CaRuCoSi2 in I-4m2, (100) surface, 8.0 Å film | HSEsol | density of states within about 0.2 eV of the Fermi level 0.356 states/eV per atom
V4W5 in I4/mmm | HSE06 | density of states within about 0.4 eV of the Fermi level 0.636 states/eV per atom
B4HfNb2 in Immm | rMS-RPBEl | density of states within about 0.2 eV of the Fermi level 0.154 states/eV per atom
CuRu2Sc3(110) surface in P4/mmm, 9.1 Å slab | PBEsol | work function 4.0 eV
Cl6KV(110) surface in F-43m, 17.0 Å slab | HISS | ionization energy 8.7 eV
α-P2Zn3 in P42/nmc, point defect Cd_Zn (site 2 of 3), 1/24 substitution | r²SCAN | calculated widest gap near the Fermi level 0.653 eV | calculated gap between filled and empty levels 0.653 eV; vs measured: undoped P2Zn3 (P42/nmc): band gap 1.5 eV
TlCuHfS3 in Cmcm, Br substituting for S (3-fold site), 1 in 18 | HSE06 (remark: doubtful) | calculated widest gap near the Fermi level 1.440 eV | net spin moment of the cell 1 μB | largest spin moment on one atom 0.126 μB
Ru2TaTi3 in P4/mmm, point defect Mo_Ta, 1/4 substitution | OFR2 (remark: doubtful: it includes the strain energy of another functional's geometry) | substitution energy 0.1 eV
AgMo5(100) surface in P2/m, 5.3 Å slab | PBEsol | surface energy 2.8 J/m²
Ir3V(10-10) surface in P63/mmc, 9.4 Å slab | HSE06 | work function 5.2 eV
BiCuF2S(110) surface in Cmcm, 11.0 Å slab | HISS+SOC | electron affinity 3.4 eV
Br6CaKNaSr in R3 | PET-OMAD-S (machine-learned potential) | volume 34 Å³ per atom
Al2GaN3 in P31m | HSE06 | calculated widest gap near the Fermi level 4.774 eV | calculated gap between filled and empty levels 4.774 eV; vs measured: Al2GaN3 (alloy, P63mc): band gap 4.87 eV (film, optical transmittance and reflectance)
Gd2Ge2O7 in P1, point defect Ga_Ge (site 4 of 4), 1/8 substitution | r²SCAN | calculated widest gap near the Fermi level 3.496 eV | calculated gap between filled and empty levels 0.817 eV
AlAsGaP in P3m1, neutral point defect Al_P, 36-atom simulation cell | PBEsol (remark: doubtful) | calculated widest gap near the Fermi level 0.536 eV
CoPdY4(001) surface in C2/c, 5.1 Å slab | r²SCAN | mean distance to the nearest neighbour 2.577 Å | distance between the film's outermost nuclei 4.001 Å | shortest distance between two atoms 2.465 Å